Simulation summary

formula  space group  case  theory  remark  result  measured
Ga2SeS  P-6m2, hexagonal  -1.5% (0001) biaxial strain, out-of-plane dimension fixed  PET-OMat-S+D3(BJ) (machine-learned potential)  without LO-TO splitting  maximum zone-center phonon frequency (no LO-TO splitting) 349 1/cm  unstrained GaSe0.5S0.5 (alloy, layered hexagonal, P63/mmc): highest zone-centre phonon = 340 cm⁻¹ (Raman spectroscopy)
B1 silver bromide  -  -  DFT-LDA  -  average volume per atom 21.8 Å³/atom  volume = 24.07 Å³/atom (diffraction)
wurtzite GaN  P63mc  +3% biaxial strain in the (11-20) plane, other dimensions held  GFN1-xTB (tight binding)  -  total energy per atom referenced to zero strain 15.96 meV atom⁻¹; average in-plane stress (tensile positive) 6.114 GPa  -
Mo3Ir  Pm-3n  -1.5% biaxial strain in the (110) plane  GGA-PBEsol  -  electronic DOS in a window of about ±0.2 eV centered on the Fermi energy 1.157 states/eV per atom; total energy per atom referenced to zero strain 9.993 meV atom⁻¹; average in-plane stress (tensile positive) -6.978 GPa  -